r²SCAN gives Y6Cu2ZnAg3 (space group I4mm) a volume per atom of 22.6 A^3/atom.

PBEsol gives Ga2TaSbO8 (space group Cmmm) (at 6 GPa) a volume per atom of 10.6 A^3/atom.

PBEsol gives Ge2SiN4 (space group Fd-3m) a volume per atom of 9.4 A^3/atom.

r2SCAN+rVV10 gives trigonal ordered Hf₀.₅Ti₀.₅S₂ (space group P3̄m1) a volume per atom of 20.8 A^3/atom.

PET-MAD-S 1.6+D3(BJ) (machine-learned potential) gives monoclinic C₁₂H₆N₂O₂S₂ (space group P2₁/c) a volume per atom of 11.4 A^3/atom. When it is measured, the volume is 11.47 Å³/atom (171 K, diffraction).

MACE-MPA-0+D3(BJ) (machine-learned potential) predicts that In7GaTe3Se5 (space group P3m1) (-1.5% biaxial strain in the (0001) plane) has a volume per atom of 30.7 A^3/atom.

r²SCAN gives tetragonal Ag₂CuAl₃ (space group P4/mmm) a volume per atom of 15.4 A^3/atom.

OFR2 gives tetragonal Ti₂Ir₂Co₂CdGa (space group P4̄m2) a volume per atom of 13.8 A^3/atom.

PET-MAD-S 1.6+D3(BJ) (machine-learned potential) predicts that HfZrO2Se2 (space group Pmm2) (at 5 GPa) has a volume per atom of 18.8 A^3/atom.

PET-OMat-S (machine-learned potential) predicts that orthorhombic MnNi₅Ga₆ (space group Immm) (remark: not the ground state) has a volume per atom of 12.4 A^3/atom.

rev-vdW-DF2 predicts that triclinic GaS₂ (space group P1̄) has a volume per atom of 22.1 A^3/atom.

AM05 gives triclinic NaAgI₆ (space group P1̄) ((001)-plane biaxial strain: -0.75%) (remark: doubtful: it relaxed to a cell whose proportions differ from the given one's by over 8%) a volume per atom of 40.7 A^3/atom.

r2SCAN+rVV10 predicts that hexagonal Mn₂Ga₂S₅ (space group P6₃/mmc) (remark: not the ground state) has a volume per atom of 20.0 A^3/atom.

r²SCAN gives HfAu5 (space group Cmmm) a volume per atom of 18.1 A^3/atom.

PBEsol predicts that trigonal Na₂SrO₂ (space group P3̄m1) has a volume per atom of 15.1 A^3/atom.

r²SCAN predicts that CoNi5 (space group Amm2) has a volume per atom of 10.6 A^3/atom.

PBEsol predicts that Ir3Si2 (space group P-3m1) (-1% biaxial strain in the (0001) plane) has a volume per atom of 13.9 A^3/atom.

PET-OMAD-S (machine-learned potential) gives Ba2Cu3Se2Te2 (space group I4/mmm) a volume per atom of 26.1 A^3/atom.

r²SCAN predicts that Pb4Cd2TeSSe4 (space group C2) (-1.6% biaxial strain in the (100) plane) has a volume per atom of 27.4 A^3/atom.

PBEsol gives orthorhombic Al₆PSb₅ (space group Pmmm) a volume per atom of 20.7 A^3/atom.

mBEEF gives InTlF6 (space group R-3) a volume per atom of 15.7 A^3/atom.

PET-OMat-S (machine-learned potential) gives trigonal PdNi₃Ge₂ (space group P3m1) a volume per atom of 13.0 A^3/atom.

r²SCAN gives tetragonal Ru₈Si (space group I4/mmm) a volume per atom of 13.5 A^3/atom.

r2SCAN+D3(BJ) predicts that triclinic C₁₂H₈N₂Te₄ (space group P1̄) has a volume per atom of 12.9 A^3/atom.